At the PBEsol level, CdMnTe2 (Cm, no. 8) ((001) in-plane biaxial strain of -1.5%) shows a magnetization M of 0.00 μ_B/atom.
At the PBEsol level, NiSb (nickel monoantimonide) (P63/mmc, no. 194) (in the unit cell of PdSb) shows a magnetization M of 0.00 μ_B/atom.
According to r2SCAN, CsHgVF6 (Imma, no. 74) has a magnetization M of 0.00 μ_B/atom.
At the PBE+U level, Li2Mn3GaO6 (C2) shows a magnetization M of 0.42 μ_B/atom.
According to LAK, Co2Cu3 (R-3m, no. 166) ((0001) in-plane biaxial strain of +3%) has a magnetization M of 0.73 μ_B/atom.
Experiment gives unstrained Fe0.333Co0.333Ni0.333 (alloy, Fm-3m) a saturation moment per atom of 1.702 μB (5 K, SQUID magnetometry). According to PBEsol, FeCoNi (Imm2, no. 44) (uniaxial strain ∥ [010]: -1%) has a magnetization M of 1.59 μ_B/atom.
At the r2SCAN level, MnAgAl2 (P4/mmm, no. 123) shows a magnetization M of 0.67 μ_B/atom.
At the PBEsol level, CuAl2O4 (Fd-3m) (on the lattice of CuGa2O4) shows a magnetization M of 0.14 μ_B/atom.
According to PBE, VCo2Ge (Fm-3m, no. 225) has a magnetization M of 0.75 μ_B/atom.
At the r2SCAN level, Cr4Co3AgO12 (Im-3) shows a magnetization M of 0.20 μ_B/atom.
According to SCAN, Mn2NiCuSb2 (R3m) has a magnetization M of 1.50 μ_B/atom.
According to PBE+U, GdFe4P12 (Im-3) has a magnetization M of 0.39 μ_B/atom.
At the PBE level, BaSrCr2O6 (Fm-3m) (+3% biaxial strain in the (001) plane) shows a magnetization M of 0.00 μ_B/atom.
According to PBE, HgV2P4O14 (P-1, no. 2) has a magnetization M of 0.11 μ_B/atom.
At the r2SCAN level, Bi2RuGaO6 (P4/mmm) (at 8 GPa) shows a magnetization M of 0.13 μ_B/atom.
According to LDA, MnCoNi6 (P4/mmm, no. 123) (under biaxial strain of +1.6% in the (001) plane, other dimensions fixed) has a magnetization M of 1.08 μ_B/atom.
According to PBEsol, Nb3VO8 (Cmmm, no. 65) (uniaxial strain ∥ [010]: -3%) (remark: not the ground state) has a magnetization M of 0.28 μ_B/atom.
According to PBE, VIrSn (P21/c, no. 14) has a magnetization M of 0.00 μ_B/atom.
At the RPBE level, Mn2Co3Ni3 (P-4m2) shows a magnetization M of 1.40 μ_B/atom.
According to PBEsol+U, NaY2FeO6 (R-3, no. 148) (uniaxial strain ∥ [0001]: -1.5%) has a magnetization M of 0.30 μ_B/atom.
According to PBE, Mn3Sn (P63/mmc, no. 194) (ferromagnetically ordered) has a magnetization M of 1.24 μ_B/atom.
At the PBE level, ZrVSe4 (P4/mmm) shows a magnetization M of 0.34 μ_B/atom.
According to r2SCAN, Mn (elemental manganese) (Im-3m, no. 229) has a magnetization M of 1.18 μ_B/atom.
As measured, unstrained Fe0.5Ni0.5 (alloy, Fm-3m) has a saturation moment per atom of 1.65 μB (magnetisation). At the PBE level, NiFe (Cm, no. 8) ((001) in-plane biaxial strain of +2%) shows a magnetization M of 1.64 μ_B/atom.
According to r²SCAN+rVV10, NiFeSe2 (P-4m2) (remark: not the ground state) has a magnetization M of 0.85 μ_B/atom.
At the PBEsol level, MnHg2Pb2 (Fmmm, no. 69) shows a magnetization M of 0.52 μ_B/atom.
At the PBE+U level, Ba2MnB2O6 (R-3m, no. 166) shows a magnetization M of 0.00 μ_B/atom.
In the lab, unstrained AlFeCo2 (L2_1, Fm-3m) shows a saturation moment per atom of 1.23 μB. According to PBEsol, AlFeCo2 (P4/mmm, no. 123) (in the unit cell of BeFeCo2) has a magnetization M of 1.11 μ_B/atom.
At the PBE level, YCo6Ni6B6 (R-3m, no. 166) shows a magnetization M of 0.05 μ_B/atom.
At the PBEsol level, TiCo3O6 (R3, no. 146) shows a magnetization M of 0.30 μ_B/atom.
According to rVV10, Ni2AsBr (P3m1, no. 156) (pressure: 4 GPa) has a magnetization M of 0.25 μ_B/atom.
Measurements on Ni (Fm-3m) find a saturation moment per atom of 0.616 μB (fcc, ground state, T = 0). According to PBEsol, Ni (nickel) has a magnetization M of 0.62 μ_B/atom.